As measured, TaS2 (Fmm2) has a volume of 35.06 Å³/atom (diffraction). We ran DFT (r2SCAN) on 4Hb-TaS₂ (P6₃/mmc, hexagonal) and found that its volume is 20.3 Å³/atom. When inverse spinel MgGa2O4 (Imma) is calculated with DFT (r2SCAN), the formation energy is -2.39 eV/atom. Experiment gives Hf2TlC (P63/mmc) a density of 13.65 g/cm³ (M2AX (211 MAX phase), theoretical density from lattice parameters). When Hf₂TlC MAX phase is calculated with DFT (r2SCAN), the density is 13.41 g/cm³, the energy above competing phases is -41 meV/atom, the cohesive energy is 6.33 eV/atom and the states at Fermi level is 0.23 per eV per atom. We ran DFT (r2SCAN) on the V₃Mn₂Ru (110) surface (P4/mmm, tetragonal) and found that its surface energy is 2.40 J/m2. In the lab, CaAgVO4 (Pnma) shows a volume of 13.83 Å³/atom (diffraction). We ran r2SCAN+U on CaAgVO₄ (Pnma, orthorhombic) and found that its volume is 13.9 Å³/atom. When V16N (P4/mmm) (no spin) is calculated with DFT (r2SCAN), the density is 6.28 g/cm³, the cohesive energy is 4.84 eV/atom and the states at Fermi level is 1.348 per eV per atom. We ran DFT (r2SCAN) on Zr₃WC₄ (Pm3̄m, cubic) and found that its density is 8.60 g/cm³, its cohesive energy is 7.60 eV/atom and its states at Fermi level is 0.305 per eV per atom. We ran DFT (r2SCAN) on the (102) surface of Cd4TeSe3 (I-42m) (remark: on (102), next to Cd and Se) and found that its barrier to splitting gaseous H2 in r2SCAN is 1.332 eV, its barrier to splitting adsorbed H2 in r2SCAN is 1.38 eV, its transition-state energy for splitting H2 in r2SCAN is 1.33 eV and its energy of H2's fragments side by side in r2SCAN is 1.16 eV. When the KPbVO₄ (100) surface (Pnma, orthorhombic) is calculated with DFT (PBEsol), the ionization energy is 5.54 eV. We ran r2SCAN+rVV10, harmonic on Ag₂CdGeTe₃Se (Cm, monoclinic) and found that its lowest optical phonon at Γ (negative if imaginary) by r2SCAN is 23 cm⁻¹, its highest phonon at Γ without the LO shift by r2SCAN is 245 cm⁻¹, its lowest phonon among the waves that double the cell (negative if imaginary) by r2SCAN is 13 cm⁻¹, its most imaginary phonon (negative, or 0 if there is none) by r2SCAN is 0 cm⁻¹, its top of the phonon spectrum by r2SCAN is 252 cm⁻¹ and its mean phonon frequency by r2SCAN is 112 cm⁻¹. We ran r2SCAN, against HSE06's band edges on Zn_Ge in In₄GeS₄ (Pa3̄, cubic) and found that its defect's donor level, below the conduction-band bottom is 1.44 eV. When Mn₃Co₄Ge (I4/mmm, tetragonal) is calculated with DFT (r2SCAN), the shear modulus is 116 GPa and the Young's modulus is 293 GPa.